Simulation summary

cubic Fr2 Te1 (space group Fm-3m) | AFQMC on the volume (against r²SCAN+rVV10) | volume correction ΔV/V from AFQMC -0.2 %
trigonal B1 In1 Mn1 O5 (space group P3c1) | r²SCAN+U (remark: the magnetic order is undecided) | total magnetic moment per atom 0.38 μ_B/atom
monoclinic Cr1 S4 Zn2 (space group C2/m) | r²SCAN+rVV10 | volume 20.4 Å³ per atom
monoclinic Ge2 O6 Sr1 V1 (space group C2/c) | HSEsol | maximum magnetic moment on an individual atom 2.22 μ_B | μ_0M_s 0.00 T | magnetic energy difference ΔE = E_other − EFM (lowest-energy other order) -41 meV per magnetic atom
Mn2Fe2Tc2O9 (space group P-3c1) | DFT-r2SCAN | volume 10.7 Å³ per atom
orthorhombic Mn1 Ni1 Sc6 (space group Amm2) | DFT-r2SCAN | volume 21.2 Å³ per atom
tetragonal Au2 Cu3 Ti1 (space group P4/mmm) | DFT-r2SCAN | formation energy from the elements -0.17 eV per atom
MnZn2 (space group Fd-3m) | DFT-r2SCAN | total magnetic moment per atom 0.00 μ_B/atom
orthorhombic Se2 Sn1 Zn1 (space group Pna21) | r²SCAN+rVV10 | calculated band gap Eg 1.49 eV
triclinic Ca1 Fe6 O10 (space group P-1) | r²SCAN+U | maximum magnetic moment on an individual atom 3.99 μ_B | μ_0M_s 0.00 T | magnetic energy difference ΔE = E_other − EFM (lowest-energy other order) -213 meV per magnetic atom
trigonal Pd1 Te4 (space group P-3m1), spin-paired calculation | r²SCAN+rVV10 | formation energy from the elements -0.17 eV per atom
Nb8Mn12Be3Zn (space group P2/m), (10-1) surface, no spin | DFT-PBEsol | E_surf 3.16 J/m²
tetragonal Ba2 Ge1 (space group P4/nmm) | DFT-r2SCAN | volume 40.2 Å³ per atom [experiment: Ba2 Ge1 (Pnma): volume = 38.42 Å³/atom (diffraction)]
tetragonal In3 Nb1 S6 (space group I-4m2) | r²SCAN+rVV10 (remark: the magnetic order is undecided) | total magnetic moment per atom 0.10 μ_B/atom
triclinic Cr1 In2 Te6 (space group P-1) | a learned potential, on a structure that the potential relaxed and DFT didn't | volume after relaxation with a machine-learning interatomic potential instead of DFT 31.61 Å³ per atom | energy of formation ΔEf from a machine-learned interatomic potential at the geometry optimized with that potential rather than DFT -0.266 eV per atom | machine-learned force field energy above the hull of competing phases (MLFF-optimised geometry, not optimised by DFT) 61 meV/atom
orthorhombic Au1 Ga1 Ti2 (space group Cmcm) | DFT-r2SCAN | maximum magnetic moment on an individual atom 1.01 μ_B | μ_0M_s 0.00 T | unsigned degree of spin polarisation at EF 0.00 % | magnetic energy difference ΔE = E_other − EFM (lowest-energy other order) -13 meV per magnetic atom
monoclinic Al6 Be3 Ge1 N12 Si2 (space group Pc) | DFT-r2SCAN | ρ_calc 3.53 g/cc | ΔE vs. competing phases 21 meV/atom | atomization energy per atom 5.70 eV per atom
tetragonal Fe1 Mn3 Ta2 (space group P4/mmm) | DFT-r2SCAN | formation energy from the elements 0.04 eV per atom
monoclinic Au3 Mn2 Si1 (space group P21/m) | DFT-r2SCAN | total magnetic moment per atom 0.00 μ_B/atom
hexagonal Ga1 Ge1 Mn3 Y1 (space group P-6m2) | DFT-r2SCAN | maximum magnetic moment on an individual atom 3.54 μ_B | μ_0M_s 0.00 T | unsigned degree of spin polarisation at EF 0.00 % | magnetic energy difference ΔE = E_other − EFM (lowest-energy other order) -31.3 meV per magnetic atom
rhombohedral arsenic triiodide | DFT-r2SCAN | ρ_calc 4.43 g/cc | ΔE vs. competing phases -65 meV/atom | atomization energy per atom 1.87 eV per atom [experiment: density = 4.73 g/cm³ (hexagonal, 298 K), cohesive energy = 1.76 eV per atom (heats of formation)]
triclinic Ag3 Nb1 Ni1 O5 (space group P-1) | r²SCAN+U | ρ_calc 6.73 g/cc | ΔE vs. competing phases 12 meV/atom
orthorhombic Sc7 Si3 (space group Pnma) | DFT-r2SCAN | formation energy from the elements -0.59 eV per atom
Ni6Cu2Ge7Si (space group Pm) | r²SCAN+rVV10 | bulk modulus B 132 GPa
PuNi3-type ThFe3 (space group R-3m) | DFT-r2SCAN | total magnetic moment per atom 1.63 μ_B/atom [experiment: saturation moment per atom = 1.03 μB (PuNi3 type, 0 K)]
cubic Cu1 Li2 Pt1 (space group F-43m) | DFT-r2SCAN | ρ_calc 8.72 g/cc | atomization energy per atom 3.56 eV per atom | DOS at the Fermi level 0.173 per eV per atom
orthorhombic Al1 Hf2 O3 (space group Cmcm) | DFT-r2SCAN | formation energy from the elements -2.88 eV per atom
Fe2TiGa (space group Fm-3m) | r²SCAN+rVV10 (remark: the magnetic order is undecided) | maximum magnetic moment on an individual atom 2.51 μ_B | μ_0M_s 0.80 T | unsigned degree of spin polarisation at EF 67 % | magnetic energy difference ΔE = E_other − EFM (lowest-energy other order) -15 meV per magnetic atom
monoclinic Bi2 Cu2 O5 (space group C2/m) | r²SCAN+rVV10 | calculated band gap Eg 1.01 eV
Ag4TeO5 (space group C2/c), (110) surface | DFT-r2SCAN | E_surf 0.68 J/m²
monoclinic La1 O5 Ru1 Si1 (space group P21/c) | DFT-r2SCAN (remark: the magnetic order is undecided) | maximum magnetic moment on an individual atom 0.60 μ_B | μ_0M_s 0.11 T | magnetic energy difference ΔE = E_other − EFM (lowest-energy other order) 0.0 meV per magnetic atom
monoclinic Bi1 Ir1 Se5 Y1 (space group C2/m) | r²SCAN+rVV10 | volume 23.7 Å³ per atom